First-principles data

Crystal	Space group	System	Theory	Remark	Cell volume per atom [Å^3/atom]	expt.
CoB	Pnma	-2.4% uniaxial strain along [100]	SevenNet-l3i5 (machine-learned potential)	-	8	unstrained CoB (Pnma): volume = 7.86 Å³/atom (diffraction)
hexagonal iron germanide	P6/mmm, no. 191	nonmagnetic calculation	DFT (PBE)	-	14	FeGe (P213): volume = 12.89 Å³/atom (diffraction)
TaGe	P63/mmc	-	MACE-MPA-0 (machine-learned potential)	-	22	-
LaNiCd	Pnma, no. 62	-	DFT (PBE)	-	22	-
potassium strontium vanadate (KSrVO<sub>4</sub>)	P2<sub>1</sub>2<sub>1</sub>2<sub>1</sub>, no. 19	-	PBE+U	-	16	volume = 15.72 Å³/atom (diffraction)
AlYO<sub>3</sub>	P3m1, no. 156	-	DFT (PBEsol)	-	12	AlYO3 (P63/mmc): volume = 12.34 Å³/atom (diffraction)
La<sub>2</sub>Co<sub>2</sub>GaAs	Imm2, no. 44	-	SevenNet-0 (machine-learned potential)	doubtful: it relaxed to a cell whose proportions differ from the given one's by over 8%	21	-
ZnSn<sub>2</sub>CuO<sub>4</sub>	P4mm, no. 99	-	DFT (PBE)	-	16	-
In2GaAlO6	Cm	-	DFT (r2SCAN)	-	12	-
InGaP<sub>2</sub>	P3m1, no. 156	uniaxially strained by -1% along [1-100]	PET-MAD-S 1.6 (machine-learned potential)	-	23	-
ZrSi<sub>2</sub>O<sub>6</sub>	C222, no. 21	P = 4.5 GPa	PET-OMAD-S (machine-learned potential)	-	16	-
BST50 (BaSrTi<sub>2</sub>O<sub>6</sub>)	P4/mmm, no. 123	-	DFT (LDA)	-	12	-
CaCd<sub>2</sub>ZnO<sub>4</sub>	Amm2, no. 38	-	MACE-MPA-0 (machine-learned potential)	-	16	-
SnMoS<sub>4</sub>	P-6m2, no. 187	(0001) plane strained biaxially by +1.5%	DFT (LDA)	-	19	-
silicon dioxide (SiO<sub>2</sub>)	I4<sub>1</sub>/amd, no. 141	-	BKS (force field)	-	8	SiO2 (P3221): volume = 12.56 Å³/atom (diffraction)
NbCoSn half-Heusler	-	(001) plane strained biaxially by +0.75%	DFT (r2SCAN)	-	18	unstrained NbCoSn (F-43m): volume = 17.57 Å³/atom (diffraction)